At the HSE06 hybrid DFT level, PbCdSe2 [Pmc21] shows a cell volume per atom of 33.4 Å³/atom.

At the HSE06 hybrid DFT level, In2Al6As6BiSb [No. 8] shows a cell volume per atom of 26.0 Å³/atom.

At the r2SCAN meta-GGA level, CdTiP2O8 [No. 12] shows a cell volume per atom of 12.1 Å³/atom.

Experimentally, C4H3F2N (Pbca) at ambient pressure has a volume of 10.40 Å³/atom (120 K, diffraction). At the rVV10 level, C4H3F2N [No. 61] (at 1 GPa) shows a cell volume per atom of 9.5 Å³/atom.

At the MACE-MPA-0 (machine-learned potential) level, Sn2Ge5Se7 [No. 166] (-1.5% biaxial strain in the (0001) plane) shows a cell volume per atom of 23.7 Å³/atom.

At the r2SCAN0 level, BaSrAgBi [F-43m] (-2% biaxial strain in the (111) plane) shows a cell volume per atom of 34.1 Å³/atom.

At the DFT (PBEsol) level, CdMoF6 [No. 148] (-1.6% biaxial strain in the (0001) plane) shows a cell volume per atom of 15.0 Å³/atom.

At the DFT (PBEsol) level, Mg3Zn3S5Se [No. 1] (+2.4% uniaxial strain along [100]) shows a cell volume per atom of 21.5 Å³/atom.

Experiment gives CO2 (Pa-3) at ambient pressure a volume of 14.82 Å³/atom (150 K, diffraction). According to HSE06+D3, CO2 [No. 60] (at 8 GPa) has a cell volume per atom of 10.7 Å³/atom.

According to r2SCAN+D3(BJ)-ATM, Ti5Ir [No. 12] has a cell volume per atom of 16.0 Å³/atom.

At the MACE-MPA-0 (machine-learned potential) level, UBi2O6 [No. 164] shows a cell volume per atom of 14.3 Å³/atom.

At the r2SCAN+rVV10 level, CoBiS3 [No. 12] shows a cell volume per atom of 21.9 Å³/atom.

According to DFT (PBEsol), Ca8Ni3Pt [Pm] (-0.8% uniaxial strain along [001]) has a cell volume per atom of 28.0 Å³/atom.

At the MACE-MPA-0 (machine-learned potential) level, PbHgZn2Se4 [No. 156] shows a cell volume per atom of 29.0 Å³/atom.

At the DFT (PBEsol) level, ordered Mg0.5Cd0.25Zn0.25Te [No. 8] (-1% uniaxial strain along [001]) shows a cell volume per atom of 32.1 Å³/atom.

According to GFN1-xTB (tight binding), PbGe2Si5 [Pmm2] (-1.2% uniaxial strain along [001]) has a cell volume per atom of 24.7 Å³/atom.